HSE gives the (010) Mg₅ZnO₆ surface (No. 65) (t_film = 19.0 Å) an electron affinity χ of 1.51 eV. GGA-PBEsol gives the (10-10) surface of NaBaBi (P-62m) (14.8 Å film) an electron affinity χ of 2.38 eV. HSE06@PBE gives a (100) slab of ordered GaP₀.₅As₀.₅ (~8 Å slab cut parallel to {11-20} of the hexagonal parent structure, with N occupying the outermost As sites) an electron affinity χ of 3.78 eV. PBE+D3 gives the (010) surface of InGa5P6 (Cm) (17.5 Å film) an electron affinity χ of 4.19 eV. When BN (cubic, F-43m) is measured, the electron affinity is -0.3 eV. vdW-DF2 gives the (101̄0) wurtzite boron nitride surface (t_film = 8.8 Å) an electron affinity χ of 2.70 eV. As measured, InSe (layered, R3m) has an electron affinity of 4.45 eV (few layers). revPBE+D3(BJ) gives a two-dimensional (2D) nanosheet of InSe (indium monoselenide) (No. 160) (3L) an electron affinity χ of 4.51 eV. Experiment gives SnO (P4/nmm) an electron affinity of 3.8 eV (printed film about 4 nm thick, UPS). HSE06+D3(BJ)-ATM predicts that a sheet of SnO (Pmn21) (2 layers) has an electron affinity χ of 2.88 eV. rev-vdW-DF2 gives the (11-20) surface of AuInSeTe (R3m) (4.5 Å film) an electron affinity χ of 3.91 eV. As measured, MgO (rocksalt, Fm-3m) has an electron affinity of 0.85 eV (300 K). r²SCAN+rVV10 predicts that the (101̄0) wurtzite magnesium oxide surface (No. 186) (t_film = 14.3 Å) has an electron affinity χ of 2.25 eV. PBE0@PBE predicts that a two-dimensional (2D) nanosheet of BiSbSeTe₂ (No. 12) (2L) has an electron affinity χ of 4.11 eV. GGA-PBE gives a sheet of 2H-WSSe (P63mc) (2 layers) (remark: doubtful) an electron affinity χ of 3.24 eV. GGA-PBEsol predicts that the (100) tetragonal copper cadmium germanium selenide surface (t_film = 14.3 Å) has an electron affinity χ of 4.97 eV. HSE predicts that a neutral O vacancy (next to 4 Cr) in a sheet of Cr3AlO4Cl4 (24-atom cell) (remark: doubtful) has an electron affinity χ of 4.72 eV. GGA-PBE predicts that the (110) chalcopyrite cadmium germanium arsenide surface (t_film = 16.8 Å) has an electron affinity χ of 4.35 eV. PBE+D3 predicts that the (112̄0) GaAlNP surface (No. 156) (t_film = 8.7 Å) has an electron affinity χ of 4.13 eV. PBEsol0 predicts that a neutral O vacancy (site 3 of 4) in a sheet of W4S3O5 (36-atom cell) (remark: doubtful) has an electron affinity χ of 3.81 eV. PBE+D3(BJ) gives a two-dimensional (2D) nanosheet of HfSn₂Se₆ (No. 12) (number of layers: 1) an electron affinity χ of 5.49 eV. r²SCAN gives a two-dimensional (2D) nanosheet of InSbSeSTe (remark: doubtful) an electron affinity χ of 5.09 eV. GGA-PBEsol predicts that the (010) ordered Zr₀.₅Ti₀.₅O₂ surface (No. 11) (t_film = 7.2 Å) has an electron affinity χ of 3.84 eV. HSE gives the (112̄0) MgAl₂N₂ surface (No. 166) (t_film = 7.6 Å) an electron affinity χ of 3.16 eV. Experimentally, GaN (wurtzite, P63mc) has an electron affinity of 4.1 eV (298 K). r²SCAN predicts that the (110) cubic gallium nitride surface (t_film = 9.5 Å) has an electron affinity χ of 3.97 eV. GGA-PBEsol gives the (112̄0) ordered Ga₀.₅Al₀.₅N surface (No. 156) (t_film = 9.4 Å) an electron affinity χ of 3.55 eV. r²SCAN+rVV10 predicts that the (010) MgCd₂C₃N₆ surface (No. 12) (t_film = 15.5 Å) has an electron affinity χ of 2.51 eV. In experiments on GeSe (Pnma), the electron affinity is 4.27 eV (ionisation energy less the band gap). rev-vdW-DF2 predicts that a two-dimensional (2D) nanosheet of alpha-germanium selenide (No. 62) (3L) has an electron affinity χ of 3.85 eV. r²SCAN predicts that the (110) SrCaPCl surface (No. 123) (t_film = 15.2 Å) has an electron affinity χ of 2.48 eV. HSE03 gives a two-dimensional (2D) nanosheet of ZrSn₂SeS₅ (remark: doubtful) an electron affinity χ of 5.45 eV. PBE0@PBE gives the neutral point defect Te_Se (site 1 of 2) in a sheet of Ga₆Se₃Te₂S (36-atom host supercell) (remark: doubtful) an electron affinity χ of 2.89 eV. Experiment gives LiNbO3 (R3c) an electron affinity of 1.5 eV. WC gives the (112̄0) trigonal lithium niobate surface (t_film = 7.8 Å) an electron affinity χ of 4.19 eV. When HfO2 (phase not stated) is measured, the electron affinity is 2.7 eV. GGA-PBE gives the (010) m-hafnium oxide surface (t_film = 5.2 Å) an electron affinity χ of 1.85 eV. PBE+D3 predicts that the (010) CdHgZnS₃ surface (No. 8) (t_film = 4.1 Å) has an electron affinity χ of 3.52 eV. HSE06@PBE predicts that a two-dimensional (2D) nanosheet of WO₂ (tungsten dioxide) (No. 160) (2L) (remark: doubtful: the step to a band edge, which was taken from another method's bands, may not hold here) has an electron affinity χ of 4.52 eV. As measured, the (110) surface of InSb (F-43m) has an electron affinity of 4.59 eV (single crystal, (110) face, photoelectric threshold minus gap). GGA-PBEsol predicts that the (110) zinc-blende indium antimonide surface (No. 216) (t_film = 9.2 Å) has an electron affinity χ of 3.87 eV.